LDA predicts that cadmium monosulfide [P6$_3$mc] (+1% (10-10) biaxial strain, out-of-plane dimension fixed) has a reciprocal of the direction-averaged inverse hole effective mass of 0.252 m₀, a ΔE vs. the undeformed cell of 2.130 meV atom⁻¹ and an average in-plane stress (σ$_{xx}$ + σ$_{yy}$)/2 (tensile > 0) of 1.370 GPa. Experiment gives unstrained CdS (wurtzite, P63mc) a hole mass of 0.8 m_e.

r2SCAN predicts that B2 ZrRu [Pm-3m] has a volume of 17 Å³/atom. Experiment gives ZrRu (Pm-3m) a volume of 17.21 Å³/atom (diffraction).